First-principles data

Compound	Symmetry	System	experimental value	Functional	Remark	Result
Ni	-	under biaxial strain of -0.75% in the (111) plane	-	MACE-MPA-0 (machine-learned potential)	-	ΔE vs. the undeformed cell 1.752 meV per atom; ⟨σ$_∥$⟩ (tension positive) -3.486 GPa
rhombohedral S$_2$W	-	under biaxial strain of -3% in the (0001) plane	unstrained S2W (3R, R3m): optical gap = 2.07 eV	PBE0@PBE	-	calculated E$_g$ 2.1 eV
MnN$_2$O$_6$	Pa$\bar{3}$, cubic	[111] axis strained uniaxially by -2%	-	DFT-PBEsol	doubtful	CBM effective mass 2.05 m_e
Au$_2$Mn	I4/mmm, tetragonal	biaxially strained by +3% in the (001) plane, cell otherwise fixed	unstrained Au2Mn (tetragonal, I4/mmm): saturation moment per atom = 1.13 μB (in a saturating field, field-induced ferromagnetic state, fields up to 300 kOe, pulsed-field magnetization)	AM05	-	magnetic moment per atom 1.3 μ_B/atom
Li2MgZrO4	I-4m2	+1.6% uniaxial strain along [001]	-	DFT-r2SCAN	-	mean transverse strain ε$_{trans}$ -0.262 %
alpha-cristobalite O$_2$Si	P4$_1$2$_1$2, tetragonal	-	volume = 14.11 Å³/atom (10 K, diffraction)	DFT-PBEsol	-	volume 13 Å3/atom
Co2NiCu2	R3m	-0.5% biaxial strain in the (0001) plane	-	DFT-PBEsol	-	out-of-plane strain normal to (0001) 0.304 %
Ge2Si9C	P3m1	+1.6% biaxial strain in the (0001) plane, other dimensions held	-	PBE+D3	-	near-Fermi-level density of states (DOS, window half-width ≈ 0.4 eV) 0.079 states/eV per atom; ΔE vs. the undeformed cell 6.485 meV per atom; ⟨σ$_∥$⟩ (tension positive) 3.232 GPa
Mg2ZnO3	P-3m1	-3.6% uniaxial strain along [0001]	-	RPBE+D4	-	ΔE vs. the undeformed cell 11.13 meV per atom; σ (uniaxial, tension positive) -10.14 GPa
GeMgO$_2$	C2/m, monoclinic	-	-	DFT (LDA)	-	calculated direct gap E$_g$,dir 2.462 eV
Ge$_6$Hf$_4$Ni$_7$	Im$\bar{3}$m, cubic	-	-	DFT-PBEsol	-	formation energy per atom -0.6 eV/atom
FePd	Pm-3m	-	-	DFT-PBEsol	not the ground state; without LO-TO splitting	highest-frequency Γ mode without LO–TO splitting 181 cm-1